First-principles data

## Pd4Au (space group Immm, #71), (010)-plane biaxial strain: +1.5%
PET-OMAD-S (machine-learned potential) results
lowest optical phonon at the zone centre (negative if imaginary): 70.81 cm⁻¹

## InPbSb (space group P63mc)
r2SCAN meta-GGA results
volume: 32.0 Å³ per atom

## V2TiO5 (space group Cmcm, #63)
PET-OMat-S (machine-learned potential) results
remark: without LO-TO splitting
highest zone-center phonon frequency: 719 cm⁻¹

## HfV2S2Se3Te (space group Cm, #8)
r2SCAN+D3(BJ) results
density: 6.036 g/cm³
mean distance to the nearest neighbour: 2.481 Å
lattice constant a: 17.91 Å
lattice constant b: 3.433 Å
lattice constant c: 6.648 Å
β of the conventional cell: 107.4 °

## KAg2PSe4 (space group I-42m, #121)
HSE06 hybrid DFT results
calculated band gap: 1.47 eV

## TiWRuC (space group P-6m2, #187)
DFT (PBEsol) results
formation energy: -0.38 eV per atom

## Sn2Ge7Si (space group P1, #1)
HSE06 hybrid DFT results
volume: 24.8 Å³ per atom

## Hf4Au4InGa3 (space group P-43m, #215), at 1 gigapascals
HSE06 hybrid DFT results
lattice constant a: 6.271 Å
density: 12.30 g/cm³
mean distance to the nearest neighbour: 2.701 Å
shortest distance from Ga to its first shell of neighbours: 2.701 Å
longest distance from Ga to its first shell of neighbours: 2.701 Å
change in volume: -0.745 %

## SiTe (space group Cmc21), -3% biaxial strain in the (010) plane
r2SCAN+D3(BJ) results
energy relative to the unstrained cell: 17.47 meV/atom
mean in-plane stress, positive in tension: -3.402 GPa

## NbPt2 (space group Immm, #71)
DFT (PBEsol) results
density: 17.20 g/cm³
mean distance to the nearest neighbour: 2.785 Å
lattice constant a: 2.791 Å
lattice constant b: 3.951 Å
lattice constant c: 8.457 Å
mean distance from the Pt site to its 12 nearest neighbours: 2.803 Å
expt.: a = 2.801, b = 3.951, c = 8.459 Å (diffraction, on the paper's own axes)

## Ti2V2Mn (space group I4/mmm)
HSE12s results
density of states within about 0.4 eV of the Fermi level: 0.515 states/eV per atom

## I4BrCl (space group P1, #1)
r2SCAN+D3(BJ) results
mean distance from Cl to its nearest neighbour: 2.519 Å